Simulation summary

* Sc$_2$InGaN$_4$ in No. 160, +2.4% [0001] uniaxial strain: hybrid DFT (HSE06) calculated E$_g$ (direct) 2.483 eV
* LuScO$_3$ in No. 11: TASK calculated E$_g$ (direct) 5.449 eV
* CsI3 in R-3m: r2SCAN+rVV10+SOC calculated E$_g$ (direct) 1.715 eV [experiment: CsI3 (Pnma): band gap 1.79 eV (single crystal)]
* SrZnOTe in P63mc, +1.5% biaxial strain in the (10-10) plane: DFT (LDA) calculated E$_g$ (direct) 1.526 eV
* MgGeN$_2$ in No. 166: hybrid DFT (HSE06) calculated E$_g$ (direct) 4.253 eV [experiment: MgGeN2 (Pna21): band gap 4.28 eV (film, optical transmittance)]
* CsTiO6Cl in P312, -1.2% biaxial strain in the (0001) plane: DFT (LDA) calculated E$_g$ (direct) 1.379 eV
* BaCaAg$_2$As$_2$ in No. 164, (11$\bar{2}$0)-plane biaxial strain: +2%, cell clamped out of plane: revPBE0+SOC calculated E$_g$ (direct) 0.869 eV, strain energy 6.988 meV atom⁻¹, average in-plane stress (tensile positive) 2.182 GPa
* Ba$_2$ScO$_3$Cl in No. 129: hybrid DFT (HSE06) calculated E$_g$ (direct) 5.222 eV
* K$_2$LiYI$_6$ in No. 146: GW (G0W0@r2SCAN) calculated E$_g$ (direct) 5.662 eV
* Sr$_2$YAuO$_6$ in No. 225: optPBE-vdW calculated E$_g$ (direct) 1.785 eV
* zinc-blende AlN: evGW@r2SCAN calculated E$_g$ (direct) 6.777 eV [experiment: AlN (F-43m): smallest direct gap 5.93 eV (film, spectroscopic ellipsometry)]
* CaCd$_2$Zn$_2$Te$_5$ in No. 160, +1.5% [0001] uniaxial strain: optB86b-vdW calculated E$_g$ (direct) 0.592 eV
* AgHg$_2$InS$_4$ in No. 121, +3% [001] uniaxial strain: DFT (r2SCAN) calculated E$_g$ (direct) 0.288 eV
* RbLaTl2Br6 in R3: HSEsol calculated E$_g$ (direct) 4.849 eV
* Mg$_6$SiO$_8$ in No. 225: TASK calculated E$_g$ (direct) 7.693 eV
* LiCaCoH6 in F-43m, -1% biaxial strain in the (110) plane: mBJ calculated E$_g$ (direct) 3.474 eV